Compound  Symmetry  System  Method  Remark  Result  lab value
MgHgS2  P4/mmm  -  PBE  -  cell parameter a 3.836 Å; c lattice constant 5.441 Å; mass per unit volume 5.993 g/cm^3; nearest-neighbor distance averaged over all atoms 2.713 Å  -
scandium indium aluminum nitride Sc2InAlN4  P4/mmm  -  PBEsol  -  cell parameter a 3.144 Å; c lattice constant 8.895 Å; mass per unit volume 5.435 g/cm^3; nearest-neighbor distance averaged over all atoms 2.104 Å  -
Sr2NbRuO6  C2/m  -  MACE-MPA-0 (machine-learned potential)  -  formation energy per atom -2.52 eV atom⁻¹  -
Ga2Te5  I4/m  -  PBEsol  without LO-TO splitting  highest phonon wavenumber at q = 0 (without LO–TO splitting) 227 1/cm  -
CdMgSTe  P3m1  -  PET-OMAD-S (machine-learned potential)  -  softest optical mode frequency at q = 0 (negative if unstable) 38.02 1/cm  -
Br2CdHgI2  P-4m2  -  PET-OMAD-S+D3(BJ) (machine-learned potential)  -  average volume per atom 33.5 Å³ per atom  -
GePt4Si  P-6m2  at p = 6 GPa  r2SCAN  -  mean density of states in a window of roughly ±0.2 eV centred on E_F 0.440 states/eV per atom  -
indium gallium oxide In3GaO6  R3  -  PBEsol  -  electron effective mass 0.16 m_0  -
indium gallium aluminum antimonide In2Ga3AlSb6  Cm  strained +3.6% in shear between [010] and [100]  LDA  -  computed band gap E_g 0.00 eV  -
chromium ruthenium boride CrRuB  Pmma  -  PBE  -  largest single-site spin moment (m_max) 1.350 μB  -
Al5P3Sb2  R3m  -  HSE06  -  computed lowest direct bandgap 1.080 eV  -
SiO2  P6222  at 6 GPa  BKS (force field)  -  average volume per atom 13.4 Å³ per atom  SiO2 (P6222) at ambient pressure: volume = 13.23 Å³/atom (diffraction)
calcium titanium oxide CaTiO3  Amm2  -  GW (G₀W₀@PBE)  -  computed band gap E_g 4.05 eV  CaTiO3 (Pnma): band gap = 3.62 eV
calcium manganese germanide CaMn2Ge2  I4/mmm  -  PBE  -  formation energy per atom -0.35 eV atom⁻¹  -
SnSi2  I4/mmm  -2.25% biaxial strain in the (110) plane  GFN1-xTB (tight binding)  -  strain energy per atom 12.54 meV per atom; ⟨σ_∥⟩ (tension positive) -6.392 GPa  -
Al4PSb3  Cmmm  -  rSCAN  -  mean density of states in a window of roughly ±0.2 eV centred on E_F 0.460 states/eV per atom  -